DFT results

Crystal, Space group, System, Theory, Result, expt.
ordered HfS0.5Se0.5Te, No. 8, -, PBE+D3(BJ), length of lattice vector a 26.31 Å; b-axis lattice constant 3.760 Å; lattice parameter c 6.523 Å, -
manganese ferrite, No. 141, "substitutional Cr on the Fe site (Cr_Fe), 1 out of 8", PBE, length of lattice vector a 5.982 Å; lattice parameter c 8.430 Å; mean dopant-site bond length (CN = 6) 2.013 Å; per-atom volume change ΔV/V_0 0.053 %, -
Ir3Ge7-type molybdenum antimonide, -, "substitutional Sn on the Sb site (Sn_Sb) (7-fold site), 3.57% Sn substitution", r2SCAN, length of lattice vector a 9.622 Å; mean dopant-site bond length (CN = 7) 2.972 Å; per-atom volume change ΔV/V_0 0.042 %, -
VIr3, No. 139, -, r2SCAN, length of lattice vector a 3.818 Å; lattice parameter c 7.602 Å, -
TaW2, -, "(10-10) slab, ~8 Å thick ({211} of the parent cubic lattice)", PBE, length of lattice vector a 2.793 Å; b-axis lattice constant 4.550 Å; average nearest-neighbor distance 2.617 Å; vertical height h between the lowest and highest atoms 6.189 Å, -
Rb4Au7Sn2, R-3m, "substitutional potassium impurity at the rubidium site (17-fold site), 1 out of 8", PBE, length of lattice vector a 6.945 Å; lattice parameter c 29.54 Å; mean dopant-site bond length (CN = 17) 3.919 Å; per-atom volume change ΔV/V_0 -0.344 %, -
AgCuIn4, No. 97, -, PBEsol, length of lattice vector a 6.773 Å; lattice parameter c 5.347 Å; ρ 8.540 g/cc; average nearest-neighbor distance 2.812 Å; shortest nearest-neighbor distance 2.673 Å, -
Hf2CSi, Imm2, -, r2SCAN, length of lattice vector a 3.106 Å; b-axis lattice constant 7.550 Å; lattice parameter c 4.954 Å, -
ordered Al0.75Ga0.25P, No. 215, "substitutional Hg on the Ga site (Hg_Ga), 1 out of 4", PBE, length of lattice vector a 5.529 Å; mean dopant-site bond length (CN = 4) 2.543 Å; per-atom volume change ΔV/V_0 1.239 %, -
TaSnS3Se, No. 6, -, r2SCAN+D3(BJ), length of lattice vector a 5.898 Å; b-axis lattice constant 3.586 Å; lattice parameter c 6.512 Å; ρ 5.725 g/cc; average nearest-neighbor distance 2.490 Å; conventional unit-cell parameter β 90.29 degrees, -
ordered Mg0.75Zn0.25O, No. 166, -, PBEsol, length of lattice vector a 2.992 Å; lattice parameter c 29.23 Å; ρ 4.447 g/cc; average nearest-neighbor distance 2.107 Å; shortest nearest-neighbor distance 2.097 Å, -
YTiSi, No. 129, -, PBE, length of lattice vector a 4.037 Å; lattice parameter c 7.590 Å, a = 4.029 Å (powder X-ray diffraction)
TiAs, P63/mmc, "Hf substituting for Ti, 1 in 16", PBE, length of lattice vector a 3.664 Å; lattice parameter c 12.13 Å; mean dopant-site bond length (CN = 6) 2.662 Å; per-atom volume change ΔV/V_0 1.026 %, -
SnGe2Se2Te, P3m1, "In substituting for Sn, 1 in 4", PBE, length of lattice vector a 4.114 Å; lattice parameter c 10.80 Å; mean dopant-site bond length (CN = 3) 2.933 Å; per-atom volume change ΔV/V_0 -0.850 %, -
SnPtSe4, No. 164, "substitutional P on the Se site (P_Se) (next to 3 Pt), 6.25% P substitution", PBE+D3(BJ), length of lattice vector a 3.818 Å; lattice parameter c 10.48 Å; mean dopant-site bond length (CN = 3) 2.401 Å; per-atom volume change ΔV/V_0 -2.163 %, -
MgCePd, P-62m, "In substituting for Pd (9-fold site), 1 in 9", PBEsol, length of lattice vector a 7.516 Å; lattice parameter c 4.098 Å; mean dopant-site bond length (CN = 9) 3.099 Å; per-atom volume change ΔV/V_0 2.333 %, -
MgZnO2, R-3m, "Cu substituting for Zn, 1 in 7", LDA, length of lattice vector a 2.972 Å; lattice parameter c 14.42 Å; mean dopant-site bond length (CN = 6) 2.113 Å; per-atom volume change ΔV/V_0 -0.272 %, -
Co4Pt3Pd, No. 47, "substitutional Al on the Pt site (Al_Pt) (site 3 of 3), 16.7% Al substitution", PBEsol, length of lattice vector a 2.627 Å; b-axis lattice constant 5.264 Å; lattice parameter c 7.352 Å; mean dopant-site bond length (CN = 12) 2.615 Å; per-atom volume change ΔV/V_0 -1.047 %, -
ordered Zr3Co2Ge0.5Si2.5, No. 8, -, PBEsol, length of lattice vector a 9.904 Å; b-axis lattice constant 3.828 Å; lattice parameter c 12.92 Å; conventional unit-cell parameter β 90.80 degrees, -
In3P2Sb, No. 156, "substitutional Sn on the Sb site (Sn_Sb), 1 out of 4", r2SCAN, length of lattice vector a 4.294 Å; lattice parameter c 10.77 Å; mean dopant-site bond length (CN = 4) 2.762 Å; per-atom volume change ΔV/V_0 -0.258 %, -
HfSi5C4Ge2, No. 25, "substitutional N on the C site (N_C) (site 1 of 4), 25% N substitution", PBE, length of lattice vector a 3.385 Å; b-axis lattice constant 3.453 Å; lattice parameter c 14.80 Å; mean dopant-site bond length (CN = 4) 1.950 Å; per-atom volume change ΔV/V_0 -0.223 %, -
ZrSnS2Se2, P3m1, -, PBE+D3(BJ), length of lattice vector a 3.720 Å; lattice parameter c 11.80 Å, -
SrHfSb2Te2, P4mm, -, r2SCAN, length of lattice vector a 4.252 Å; lattice parameter c 9.496 Å, -
ordered In0.5Ga0.5P0.75As0.25, No. 160, "substitutional Pb on the In site (Pb_In) (next to 4 P), 1 out of 8", PBEsol, length of lattice vector a 4.059 Å; lattice parameter c 39.92 Å; mean dopant-site bond length (CN = 4) 2.631 Å; per-atom volume change ΔV/V_0 1.595 %, -